crystal	space group	case	method	remark	result	observed
C4HfMoSi2	P3m1	(0001) plane strained biaxially by +1%	r²SCAN	-	strain energy E_s 3.112 meV atom⁻¹; average in-plane stress (tensile positive) 3.922 GPa	-
cubic perovskite Cl3CsYb	Pm-3m	ε_[110] = +0.8%, uniaxial	r2SCANh	-	theoretical smallest direct gap 2.286 eV	-
MgSc2SiN4	I-42m	-	r2SCAN+D3(BJ)	-	mean atomic volume 12.4 Å³/atom	-
RbNaPtH2	R3m	-	GGA-PBEsol	-	elastic stiffness coefficient c33 14.89 GPa; elastic stiffness coefficient c44 3.70 GPa; ν_VRH 0.337; longitudinal sound speed in the polycrystalline material 2.119 km/s; aggregate shear-wave velocity V_S 1.050 km/s; Debye temperature from elastic constants 121.3 K	-
Al2BiSbTe4	P2/m	under 3 GPa	GGA-PBEsol	-	mean atomic volume 25.8 Å³/atom	-
V6SiAs	Pm-3	-	LAK	-	ΔE_f -0.49 eV/atom	-
Ag2Ga2STe3	C2	under 3 GPa	r²SCAN	-	lowest optical phonon frequency at Γ (imaginary shown as negative) 32.54 cm⁻¹	-
KNaSnSr	F-43m	-	GGA-PBEsol	-	lowest optical phonon frequency at Γ (imaginary shown as negative) 86.76 cm⁻¹	-
Al4GaN2P3	I-4m2	-	GGA-PBEsol	without LO-TO splitting	top zone-centre optical mode 579 cm⁻¹	-
CuTe2Tl	I-42d	ε_biax = -1.5% in the (001) plane, all other strains zero	rMS-RPBEl	-	DOS near E_F (about ±0.2 eV) 0.092 states/eV per atom	-
O4Tl2W	I-42m	-	r²SCAN	-	mean atomic volume 26.5 Å³/atom	-
Nb3Al5	Cmmm	-	SevenNet-0 (machine-learned potential)	doubtful: it relaxed to a cell whose proportions differ from the given one's by over 8%; without LO-TO splitting	top zone-centre optical mode 333 cm⁻¹	-
Ni2Si2Ti	P4/mbm	-	SOGGA11	-	total magnetic moment per atom 0.00 Bohr magnetons per atom	-
STe	P63/mmc	-	RPA@r2SCAN	doubtful: it includes the strain energy of another functional's geometry	ΔE_f 0.36 eV/atom	-
Ba2LaO3F	P4/nmm	-	GGA-PBEsol	-	electron band mass 0.76 m0	-
FeZr2	Cmcm	-	HSE12s	doubtful: it relaxed to a cell whose proportions differ from the given one's by over 8%	mean atomic volume 20.7 Å³/atom	FeZr2 (I4/mcm): volume 19.01 Å³/atom (diffraction)
Cl8InK2Tl	I-4	under 2 GPa	DD-r2SCANH	-	theoretical smallest direct gap 5.715 eV	-
As3P5Tc2	P1	-	PET-OMat-S (machine-learned potential)	-	lowest optical phonon frequency at Γ (imaginary shown as negative) 103.3 cm⁻¹	-
beta-AgMgSb	-	-	r2SCAN+rVV10	-	ΔE_f -0.23 eV/atom	-
CdPb4S5	Immm	-	AK13	-	electron band mass 0.32 m0	-
Se2SnSr	P4/mmm	-	MS0	-	mean atomic volume 29.4 Å³/atom	-
W3Ru	Immm	on the lattice of V3Ru	HSE06	without LO-TO splitting	top zone-centre optical mode 294 cm⁻¹	-
CuGa2LiS2Se2	C2	(010) plane strained biaxially by +1.2%	PET-OMat-S+D3(BJ) (machine-learned potential)	-	strain energy E_s 1.143 meV atom⁻¹; average in-plane stress (tensile positive) 0.762 GPa	-
GeI3Tl	R-3	-	GGA-PBEsol	-	elastic stiffness coefficient c13 15.87 GPa; elastic stiffness coefficient c33 25.86 GPa; elastic stiffness coefficient c44 7.32 GPa; ν_VRH 0.378; longitudinal sound speed in the polycrystalline material 2.025 km/s; aggregate shear-wave velocity V_S 0.896 km/s	-